First-principles data

compound	space group	case	experiment	functional	remark	result
Al2PAs	P3m1	+1.2% shear strain between [0001] and [1-100]	-	PBE	-	hole mass (harmonic mean over directions) 0.355 m_e
L21 InAg$_{2}$La	-	+2.25% isotropic strain within the (110) plane	-	LAK	-	density of states within about 0.2 eV of the Fermi level 0.347 states/eV per atom; mean Fermi velocity 6.353 10⁵ m/s
lead(II) oxide (PbO)	-	2D sheet	-	LDA	-	ionization energy 5.09 eV
wurtzite GaP	P63mc	-	GaP (zincblende, F-43m): formation enthalpy -100.4 kJ/mol (298.15 K)	LDA	-	energy of formation -0.42 eV/atom
PtSe2	-	sheet, -1% biaxial strain in its plane	-	PBE	-	mean distance to the nearest neighbour 2.521 Å; height between the outermost atoms 2.659 Å; shortest distance from Pt to its first shell of neighbours 2.521 Å; longest distance from Pt to its first shell of neighbours 2.521 Å
ordered W$_{0.5}$Mo$_{0.5}$Se$_{2}$	Pmma	+2% isotropic strain within the (100) plane	-	PBE+D3(BJ)	-	volume 20.5 Å³/atom
In$_{3}$Lu	Pm$\bar{3}$m	-	-	PBEsol	-	lowest optical phonon at the zone centre (negative if imaginary) 89.85 cm⁻¹
NaNiTiF6	P321	-	-	r2SCAN	-	net moment 0.11 μB/atom
rutile SnO2	P42/mnm	-	band gap 3.7 eV (rutile)	HSE06	-	calculated smallest direct gap 2.340 eV
KSb$_{2}$	Fd$\bar{3}$m	-	-	optB88-vdW	-	volume 33.8 Å³/atom
InGaO3	Cm	+3% uniaxial strain along [001]	unstrained InGaO3 (P63/mmc): volume 11.42 Å³/atom (diffraction)	PBEsol	-	volume 12.0 Å³/atom
Ti2MoPt	Fm-3m	-	-	r2SCAN	-	energy of formation -0.71 eV/atom
InCuAgPd$_{3}$	P$\bar{6}$m2	P = 2.5 GPa	-	PBE	-	volume 16.0 Å³/atom
Ag$_{3}$InO$_{2}$	Cmce	-1.5% isotropic strain within the (100) plane	-	PBEsol	-	longest distance from Ag to its first shell of neighbours 2.057 Å
Sn$_{3}$MgO$_{4}$	P4mm	-	-	rev-vdW-DF2	-	mean electron mass 0.49 m_e
Sr2SnTiO6	I4/m	-	-	revPBE	doubtful: it includes the strain energy of another functional's geometry	energy of formation -2.46 eV/atom